Simulation summary

PBEsol run on TaNb4CN4 (P3m1) (remark: doubtful: it includes the strain energy of another functional's geometry) finished: ΔE_f = -1.2 eV per atom
r2SCAN run on Ba2SrV6O15 (C2, #5) finished: magnetic moment per atom = 0.0 μB per atom
EAM (force field) run on Cu3Al5 (Pm) finished: cell volume per atom = 13 Å3/atom
GFN1-xTB (tight binding) run on GaP (P6_3/mmc, #194) finished: cell volume per atom = 19 Å3/atom; vs measured: GaP (F-43m): volume = 20.24 Å³/atom (diffraction)
PBE run on PbGe2Se3 (P-3m1, #164) finished: D_calc = 6.521 g/cm³, mean nearest-neighbour (NN) spacing = 2.889 Å, lattice parameter a = 4.118 Å, c-axis length = 10.22 Å, average distance from the Se site to its 6 nearest neighbors = 2.928 Å
LDA run on Si2GeO6 (C222, #21), +1% biaxial strain in the (001) plane finished: lattice parameter a = 5.162 Å, lattice constant b = 9.074 Å, c-axis length = 5.575 Å, D_calc = 2.859 g/cm³, mean nearest-neighbour (NN) spacing = 1.624 Å, shortest Si–neighbor distance in the first coordination shell = 1.609 Å
PET-OMAD-S (machine-learned potential) run on Ba2ScVN4 (P4mm) (remark: without LO-TO splitting) finished: top zone-centre optical mode = 864 cm^-1
SevenNet-l3i5+D3(BJ) (machine-learned potential) run on LaYNb2O8 (I-4, #82) finished: lowest optical phonon frequency at Γ (imaginary shown as negative) = 89.90 cm^-1
LAK run on TaMo (R-3m, #166) finished: electronic DOS in a window of about ±0.2 eV centered on the Fermi energy = 0.834 states/eV per atom, mean carrier speed at the Fermi energy = 6.188 10⁵ m/s
PBE+D3(BJ) run on NaSH (R3m, #160) finished: cell volume per atom = 16 Å3/atom
MACE-MPA-0 (machine-learned potential) run on ZrSiTe (P4/nmm, #129) finished: ΔE_f = -0.8 eV per atom
PBEsol run on ordered Ta0.5Nb1.5Mo (P-3m1, #164), +0.75% shear strain between [0001] and [1-100] finished: mean nearest-neighbour (NN) spacing = 2.753 Å, shortest Nb–neighbor distance in the first coordination shell = 2.747 Å, distance from niobium to the furthest atom in its first coordination sphere = 2.811 Å
PBE run on L10 AuCu (P4/mmm), +2% biaxial strain in the (001) plane (remark: without LO-TO splitting) finished: top zone-centre optical mode = 181 cm^-1
r2SCAN run on LiCuZr4Sb6 (I-42m, #121) finished: calculated band-gap energy = 0.0 eV
PBEsol run on PbRu2SnO6 (P4/mmm, #123) finished: D_calc = 8.588 g/cm³, mean nearest-neighbour (NN) spacing = 2.119 Å, lattice parameter a = 3.922 Å, c-axis length = 7.843 Å, average distance from the Ru site to its 6 nearest neighbors = 1.961 Å
PET-OMat-S (machine-learned potential) run on Fe2Cu2InAl (P-6m2, #187) finished: lowest optical phonon frequency at Γ (imaginary shown as negative) = -64.92 cm^-1